| compound | symmetry | system | theory | remark | result | experimental value |
|---|---|---|---|---|---|---|
| In2Al2As3Bi | Amm2, orthorhombic | - | r²SCAN+D3(BJ) | - | cell volume per atom 27.3 Å3/atom | - |
| Fr2LuAgBr6 | Fm-3m, cubic | uniaxially strained by +1.5% along [110] | r²SCAN+D3(BJ)-ATM | - | strain-induced change in total energy 0.655 meV per atom; uniaxial stress σ (positive in tension) 0.398 GPa | - |
| MnSn4 | Im-3m, cubic | - | PBEsol | - | mean density of states in a window of roughly ±0.2 eV centred on EF 0.560 states/eV per atom; spin polarisation near the Fermi level 8.53 %; G_Hill 29.61 GPa; E_Hill 75.61 GPa; elastic stiffness c11 103.4 GPa; elastic stiffness c12 32.95 GPa | - |
| TiNbN2 | Pmm2, orthorhombic | - | TM | - | cell volume per atom 10.3 Å3/atom | - |
| Hg4ZnSe2Te3 | R3m, rhombohedral | -2% (11-20) biaxial strain | Stillinger-Weber (force field) | - | strain-induced change in total energy 5.596 meV per atom; average of the two in-plane principal stresses (tension taken as positive) -1.509 GPa | - |
| hexagonal Sb2Te | P-3m1 | -1.6% uniaxial strain along [1-100] | rVV10 | - | mean density of states in a window of roughly ±0.2 eV centred on EF 0.068 states/eV per atom; strain-induced change in total energy 1.318 meV per atom; uniaxial stress σ (positive in tension) -0.724 GPa | - |
| Ta2WZn | P4/mmm, tetragonal | - | r²SCAN+SOC | - | mean density of states in a window of roughly ±0.4 eV centred on EF 0.449 states/eV per atom | - |
| ZrTi2Pt3GeSi2 | Cm, monoclinic | - | PET-OMat-S (machine-learned potential) | - | cell volume per atom 18.0 Å3/atom | - |
| Zn4As2IBr | I-4, tetragonal | +1.6% (100) biaxial strain | PBEsol | without LO-TO splitting | maximum zone-center phonon frequency (no LO-TO splitting) 291 cm^-1 | - |
| Ru3Si | Fm-3m, cubic | - | LAK | - | magnetic moment 0.96 μ_B/atom | - |
| BaSrIn4S4Se4 | C222, orthorhombic | at 4 GPa | r2SCAN | - | cell volume per atom 26.4 Å3/atom | - |
| MgCd4S2Se3 | R3m | on the lattice of MgZn4S2Se3 | DD-r²SCANH | - | calculated bandgap energy 2.47 eV | - |
| VTiCN | P2/m | - | AM05 | - | cell volume per atom 9.0 Å3/atom | - |
| Tl3In2Cl2Br3 | Cm, monoclinic | -1.2% (001) biaxial strain | RS-DDH | - | calculated bandgap energy 3.02 eV | - |
| Ta2H | I41/amd, tetragonal | - | HSE06 | - | calculated bandgap energy 0.00 eV | - |
| SnGe | P63mc | +1% uniaxial strain along [0001], other dimensions held | SCAN | - | mean density of states in a window of roughly ±0.2 eV centred on EF 0.031 states/eV per atom; strain-induced change in total energy 1.035 meV per atom; uniaxial stress σ (positive in tension) 1.192 GPa | - |
| Al2CO | P-4m2, tetragonal | - | PBEsol | - | lowest ω_opt(Γ) (< 0 if imaginary) 299.5 cm^-1; orientation-averaged phonon thermal conductivity at 300 K 54.79 W/(m·K); in-plane (⊥ c) lattice thermal conductivity at 300 K 61.85 W/(m·K); phonon thermal conductivity along the c-axis at 300 K 40.66 W/(m·K); directionally averaged lattice thermal conductivity at 300 K without isotope scattering 54.90 W/(m·K) | - |
| HfPdGa2 | P4/mmm | - | PBEsol | - | Debye characteristic temperature from elastic data 304.3 K | - |
| TaRhNiCu | I-4m2 | - | PBEsol | - | elastic stiffness c13 206.6 GPa; elastic stiffness c33 346.8 GPa; elastic stiffness c44 119.4 GPa; Poisson's ratio (Hill) 0.334; polycrystalline longitudinal elastic wave velocity vl 5.314 km s⁻¹; transverse wave speed cT in a polycrystalline solid 2.656 km s⁻¹ | - |
| GaAl4N5 | I4/m, tetragonal | - | PET-OMat-S+D3(BJ) (machine-learned potential) | - | bulk modulus B 253 GPa | - |
| 2H-GaAs | - | -1.5% (11-20) biaxial strain | LDA | without LO-TO splitting | maximum zone-center phonon frequency (no LO-TO splitting) 277 cm^-1 | GaAs (P63mc): highest zone-centre phonon = 267 cm⁻¹ (nanostructure, Raman scattering at room temperature) |
| SrCuGe | I41md, tetragonal | - | MS0 | - | formation enthalpy -0.40 eV atom⁻¹ | - |
| Rb2CaBr2I2 | I4/mmm, tetragonal | - | PBEsol | - | G_Hill 6.62 GPa; E_Hill 17.32 GPa; elastic stiffness c11 36.72 GPa; elastic stiffness c12 6.21 GPa; elastic stiffness c13 6.16 GPa; elastic stiffness c33 26.41 GPa | - |
| InAl6P7 | Imm2, orthorhombic | - | r²SCAN+D3(BJ)-ATM | - | cell volume per atom 21.0 Å3/atom | - |